DFT results

r2SCAN meta-GGA gives AlB4N3As2 (Cm) (at 4 GPa) a theoretical lowest direct band-gap energy E_dir of 1.283 eV.

DFT-LDA gives cubic CsO4Cl (under uniaxial strain of +0.5% in the [110] direction) an average electron effective mass of 0.58 m0.

DFT (PBEsol) gives MnMg3O4 (C2/m, monoclinic) (under uniaxial strain of -0.75% in the [001] direction) a largest Mg–ligand distance in the first coordination shell of 2.129 Å and a mean strain normal to the load axis of 0.175 %.

DFT (PBE) gives Sn2AuNi5 (Amm2, orthorhombic) (-4.5% strain along the [010] axis, no transverse cell relaxation) a density of states within about 0.2 eV of the Fermi energy of 0.520 states/eV per atom.

r²SCAN+rVV10 gives Mo3ReS4Se4 (P3m1) (-1.5% biaxial strain in the (0001) plane) a density of states within about 0.4 eV of the Fermi energy of 0.191 states/eV per atom, a spin polarisation near the Fermi level of 47.70 % and a maximum spin magnetic moment on a single atom of 0.751 μ_B.

DFT (PBEsol) predicts that nickeline (NiAs) (P63/mmc) has a unit-cell edge length a of 3.602 Å, a c of 4.943 Å, a density ρ of 7.989 g/cm^3, an average nearest-neighbor distance of 2.419 Å, a minimum first-shell coordination distance d_min of As of 2.419 Å and a largest As–ligand distance in the first coordination shell of 2.419 Å. In the lab, it shows a = 3.61, c = 5.03 Å (NiAs type) and a density of 7.78 g/cm³ (nickeline, from specific gravity).

PBE+D3(BJ) gives Se3Cl2 (P2_1/c, monoclinic) (under uniaxial strain of +1.2% in the [100] direction) a theoretical lowest direct band-gap energy E_dir of 1.620 eV.

PBE+D3(BJ) gives Sn3S4Se2 (C2/m, monoclinic) (C2/m atomic arrangement with 44% mixed pairs) a volume of 23.5 Å3/atom.

PBE+D3(BJ) gives VZrSe2Te2 (Pm, monoclinic) (+2.25% [010]/[001] shear strain) an average nearest-neighbor distance of 2.616 Å, a minimum first-shell coordination distance d_min of Zr of 2.626 Å and a largest Zr–ligand distance in the first coordination shell of 2.902 Å.

PBE0@PBE predicts that Mo2S3Se (P2_1/m, monoclinic) (under uniaxial strain of +0.5% in the [010] direction) has a theoretical lowest direct band-gap energy E_dir of 2.478 eV.

r²SCAN+rVV10 gives Ba3FeN3 (P63/m) a maximum spin magnetic moment on a single atom of 1.714 μ_B.

DFT (PBEsol) predicts that PtCoO2 (R-3m) (+2% uniaxial strain along [0001]) has an average Fermi velocity of 5.880 10⁵ m/s, an E_strain of 6.510 meV per atom and a σ (uniaxial, tension positive) of 10.64 GPa.

DFT (PBE) predicts that NiCo7Fe8 (P4/mmm, tetragonal) has a unit-cell edge length a of 2.848 Å, a c of 22.73 Å, a density ρ of 8.270 g/cm^3, an average nearest-neighbor distance of 2.461 Å, a minimum first-shell coordination distance d_min of Ni of 2.472 Å and a largest Ni–ligand distance in the first coordination shell of 2.472 Å.

MACE-MPA-0+D3(BJ) (machine-learned potential) gives ε-GaTe (P-6m2) a volume of 29.0 Å3/atom. Experimentally, GaTe (C2/m) has a volume of 29.94 Å³/atom (diffraction).

DFT (PBE) predicts that Ir3LaGe2 (P6/mmm, hexagonal) has a min. optical phonon freq. at Γ (imag. as negative) of 39.24 cm^-1.

DFT (PBEsol) predicts that TlYBr4 (Cmmm, orthorhombic) (under uniaxial strain of +2.25% in the [001] direction) has a largest Br–ligand distance in the first coordination shell of 2.840 Å and a mean strain normal to the load axis of -0.732 %.